* trigonal Mg2ZnO3 (P-3m1, trigonal), uniaxial [0001] strain of -1%: HSE calculated band gap 5.01 eV
* monoclinic ZrTiMo2Si8 (Pm, monoclinic): optB88-vdW density of states within about 0.4 eV of the Fermi energy 0.408 states/eV per atom
* monoclinic HfGe4SiN8 (C2/m, monoclinic), ε = -2.25% along [001], all other strain components zero: GGA-PBE electron band mass 0.26 m_0
* hexagonal Lu8MnZn3 (P63mc, hexagonal): GGA-PBE volume 23.6 Å³ per atom
* orthorhombic YAgSe2 (P212121, orthorhombic): r²SCAN electron band mass 0.75 m_0
* calcite-type NaNO3: r²SCAN volume 12.0 Å³ per atom [expt.: volume = 12.48 Å³/atom (293 K, diffraction)]
* TaC (F-43m): r²SCAN E_form -0.25 eV/atom [expt.: TaC (Fm-3m): formation enthalpy = -34.6 kcal/mol (298 K)]
* In3GaSe3S (P3m1), +2% biaxial strain in the (0001) plane, other dimensions held: r2SCAN+D3(BJ) calculated minimum direct energy gap 0.679 eV
* WO3 (Pm-3m): GGA-PBEsol VRH shear modulus G 130.7 GPa, VRH Young's modulus 333.2 GPa, stiffness matrix element C11 648.6 GPa, stiffness matrix element C12 45.91 GPa, stiffness matrix element C44 68.80 GPa
* orthorhombic TaNb4CN4 (Amm2, orthorhombic), [010], [100] shear strain component = +1.5%: r²SCAN density of states within about 0.2 eV of the Fermi energy 0.311 states/eV per atom, elastic strain energy 1.498 meV per atom, τ 2.922 GPa
* tetragonal ordered Hf0.75Zr0.25Se2 (P-42m, tetragonal): SevenNet-0+D3(BJ) (machine-learned potential) (remark: without LO-TO splitting) highest Γ-point phonon frequency 205 cm-1
* CuPt-ordered InGaSb2 (R3m), -2% uniaxial strain along [11-20]: HSE06+SOC (remark: doubtful: the gap is so narrow that the bands may be crossed or inverted) calculated band gap 0.13 eV [expt.: unstrained Ga0.5In0.5Sb (alloy, F-43m): band gap = 0.43 eV]
* cubic ZrO2, pressurized to 3 GPa: r2SCAN+rVV10 electron band mass 0.83 m_0
* cubic CoAuCuIn (F-43m, cubic): revPBE density of states within about 0.2 eV of the Fermi energy 0.671 states/eV per atom, mean Fermi speed 4.396 10⁵ m/s, degree of spin polarisation around EF -33.96 %, maximum atom-resolved spin moment 0.668 μ_B
* monoclinic Ba2YCu5S6 (C2/m, monoclinic), -0.75% (100) biaxial strain: GGA-PBE length of lattice vector a 13.97 Å, b 4.020 Å, lattice constant c 10.18 Å, calculated density 5.078 g/cm3, mean distance to the closest neighbouring atom 2.447 Å, shortest Y nearest-neighbour distance 2.722 Å
* rhombohedral Ge7SeTe6 (R3, rhombohedral), -1.2% (0001) biaxial strain: GGA-PBEsol volume 25.2 Å³ per atom
* hexagonal ordered FeSe0.5S0.5 (P-6m2, hexagonal), using the Ti2SeS cell parameters: GGA-PBE calculated band gap 0.00 eV
* cubic Ba2HfTiO6 (Fm-3m, cubic): GGA-PBE lowest q = 0 optical phonon frequency ν_opt (minus sign if imaginary) 114.3 cm-1, average high-frequency dielectric constant 5.494, directionally averaged long-wavelength refractive index 2.344, extraordinary minus ordinary refractive index 0.000
* rock-salt VH (Fm-3m): r²SCAN volume 7.6 Å³ per atom
* rhombohedral ordered Mg0.75Zn0.25O (R-3m, rhombohedral): r2SCAN+D4 energy relative to the P4/mmm phase 1.30 meV per atom
* tetragonal CaAl2 (I4/mmm, tetragonal): PET-OMAD-S (machine-learned potential) volume 21.8 Å³ per atom [expt.: CaAl2 (Fd-3m): volume = 21.49 Å³/atom (diffraction)]
* orthorhombic MnFe2Pd2Ni7 (Pmm2, orthorhombic): GGA-PBE E_form -0.09 eV/atom
* cubic perovskite CsGeBr3: r²SCAN calculated band gap 0.75 eV
* trigonal In2AlBi3 (P3m1, trigonal), using the In2AlSb3 cell parameters: r²SCAN compression modulus 57 GPa
* cubic TiO2 (Fm-3m, cubic): rSCAN volume 9.2 Å³ per atom [expt.: TiO2 (P42/mnm): volume = 10.39 Å³/atom (300 K, diffraction)]
* rhombohedral ordered In0.8Ga0.2P (R3m, rhombohedral): MACE-MPA-0 (machine-learned potential) E_form -0.25 eV/atom
* AsNbO4 (Cmmm): MACE-MPA-0 (machine-learned potential) (remark: without LO-TO splitting) highest Γ-point phonon frequency 585 cm-1
* cubic Pd (Im-3m, cubic): PET-MAD-S 1.6 (machine-learned potential) energy with respect to the hexagonal close-packed structure 13.88 meV per atom
* rhombohedral Ta2WCo9 (R3m, rhombohedral): GGA-PBEsol E_form -0.23 eV/atom
* tetragonal YGaAl2N4 (P-42m, tetragonal): PET-OMAD-S+D3(BJ) (machine-learned potential) stiffness matrix element C44 49.82 GPa
* CdCl2-type NiCl2 (R-3m), -1% biaxial strain in the (0001) plane: HSE magnetization M 0.67 μB/atom
* B2 AgCl: GGA-PBEsol E_form -0.54 eV/atom [expt.: AgCl (NaCl type, Fm-3m): formation enthalpy = -30.36 kcal/mol (298 K)]